Computed values

| Crystal | Symmetry | System | experiment | Method | Remark | Result |
|---|---|---|---|---|---|---|
| GaAlSb$_{2}$ | #156 | - | - | MACE-MPA-0 (machine-learned potential) | - | volume 29.9 Å³ per atom |
| HfSn$_{3}$O$_{8}$ | #6 | at the lattice parameters of HfTi$_{3}$O$_{8}$ | - | DFT (PBE) | - | mean distance to the nearest neighbour 1.981 Å; mean distance from the Sn site to its 5 nearest neighbours 2.029 Å |
| In6P3As2Sb | P-4m2 | at 8 GPa | - | DFT (PBEsol) | - | volume 24.8 Å³ per atom |
| GaP | - | - | band gap = 2.24 eV (300 K) | DFT (PBE) | - | calculated band gap 1.57 eV |
| K$_{2}$PdF$_{4}$ | #123 | - | - | PET-MAD-S 1.6 (machine-learned potential) | - | elastic constant C44 11.84 GPa; Poisson's ratio (Hill average) 0.274; longitudinal speed of sound in a polycrystal 3.559 km/s; transverse speed of sound in a polycrystal 1.986 km/s; elastic Debye temperature 250.8 K |
| FeNiB$_{2}$ | #26 | uniaxially strained by -1.6% along [010] | - | PET-OMat-S (machine-learned potential) | - | volume 7.9 Å³ per atom |
| alpha-MnTe | #194 | ε$_{biax}$ = -3% in the (0001) plane, all other strains zero | unstrained MnTe (NiAs type, P63/mmc): ordered moment = 5 μB (for Mn) | DFT (PBE) | - | largest spin moment on one atom 4.004 μB; energy relative to the unstrained cell 15.43 meV/atom; mean in-plane stress, positive in tension -3.501 GPa; mean Fermi velocity 3.434 10⁵ m/s |
| PdPt$_{3}$ | #47 | - | - | EAM (force field) | - | shear modulus (Hill average) 64.27 GPa; Young's modulus (Hill average) 179.2 GPa; Poisson's ratio (Hill average) 0.394; longitudinal speed of sound in a polycrystal 4.369 km/s; transverse speed of sound in a polycrystal 1.826 km/s; elastic Debye temperature 249.9 K |
| ZnF$_{2}$ | #225 | - | ZnF2 (P42/mnm): formation enthalpy = -764 kJ/mol, or -2.64 eV/atom (298 K, thermochemical tables) | r2SCAN meta-GGA | - | formation energy -2.47 eV per atom |
| Mg$_{2}$SbCl | #156 | - | - | DFT (PBEsol) | without LO-TO splitting | highest zone-center phonon 318 cm⁻¹ |
| Sr$_{2}$MnCu$_{2}$O$_{5}$ | #65 | - | - | PBE+U | - | volume 14.2 Å³ per atom |
| WO$_{3}$ | #221 | uniaxially strained by -3% along [001] | unstrained WO3 (P21/c): electron mass = 0.9 m_e (298 K, approximate value) | DFT (PBE) | doubtful | electron effective mass 0.24 electron masses |
| MnVAsP | #156 | pressurized to 1.5 GPa | - | DFT-LDA | - | density of states within about 0.2 eV of the Fermi level 0.776 states/eV per atom; mean Fermi velocity 2.188 10⁵ m/s; spin polarisation near the Fermi level 12.80 %; largest spin moment on one atom 1.486 μB |
| Cd6ZnS7 | Cm | +3.38% shear strain between [100] and [010] | - | PET-OMAD-S (machine-learned potential) | - | energy relative to the unstrained cell 2.226 meV/atom; shear stress 0.888 GPa |
| La$_{2}$ScAlO$_{6}$ | #123 | - | - | MACE-MPA-0 (machine-learned potential) | - | volume 12.2 Å³ per atom |
| BAlSbAs | Cm | - | - | PET-MAD-S 1.6 (machine-learned potential) | - | bulk modulus 73 GPa |
| Li16Nb2N8O | R-3 | +0.8% biaxial strain in the (0001) plane | - | DFT (PBE) | - | volume 9.8 Å³ per atom |
| In$_{2}$GaAlAs$_{4}$ | #25 | - | - | MACE-MPA-0 (machine-learned potential) | - | formation energy -0.31 eV per atom |
| Cr$_{2}$NF | #166 | - | - | DFT (PBEsol) | doubtful | density of states within about 0.2 eV of the Fermi level 0.873 states/eV per atom; mean Fermi velocity 2.243 10⁵ m/s |
| SnGeSi$_{4}$N$_{8}$ | #6 | - | - | SevenNet-0 (machine-learned potential) | - | volume 11.9 Å³ per atom |
| ZrTaSi$_{2}$ | #47 | - | - | DFT (PBEsol) | - | formation energy -0.43 eV per atom |
| Ti$_{2}$O$_{3}$ | #167 | at the lattice parameters of V$_{2}$O$_{3}$ | - | DFT (PBE) | - | density of states within about 0.2 eV of the Fermi level 0.509 states/eV per atom |
| WMo | #67 | - | - | DFT (PBE) | - | bulk modulus 282 GPa |
| wurtzite AlAs | P63mc | - | AlAs (phase not stated): band gap = 2.24 eV (4 K) | SCAN | - | calculated band gap 2.07 eV |
| PbSrHfZrO6 | F-43m | - | - | MACE-MPA-0 (machine-learned potential) | - | volume 14.6 Å³ per atom |
| InAlP2 | P-4m2 | +1% uniaxial strain along [001] | - | revPBE+D3(BJ) | - | energy relative to the unstrained cell 0.447 meV/atom; uniaxial stress, positive in tension 0.694 GPa |
| SiSn | #225 | ε$_{biax}$ = -0.75% in the (001) plane | - | MACE-MPA-0 (machine-learned potential) | - | volume 22.0 Å³ per atom |
| Ti$_{2}$PtNiSi$_{4}$ | #6 | - | - | DFT (PBE) | - | volume 15.0 Å³ per atom |
| MoVS4 | - | sheet, -1% uniaxial strain in its plane, at right angles to a shortest lattice vector | - | DFT (PBEsol) | - | work function 5.98 eV |
| Ga$_{2}$InP$_{3}$ | #156 | ε$_{biax}$ = -1.5% in the (0001) plane | - | GFN1-xTB (tight binding) | - | energy relative to the unstrained cell 4.826 meV/atom; mean in-plane stress, positive in tension -2.260 GPa |
| BaPd2PSb | P4mm | on the lattice of BaPd2PAs | - | DFT (PBE) | - | density of states within about 0.2 eV of the Fermi level 0.378 states/eV per atom |
| Pb$_{2}$AlTaO$_{6}$ | #123 | ε$_{biax}$ = -1% in the (001) plane | - | DFT (PBE) | without LO-TO splitting | highest zone-center phonon 682 cm⁻¹ |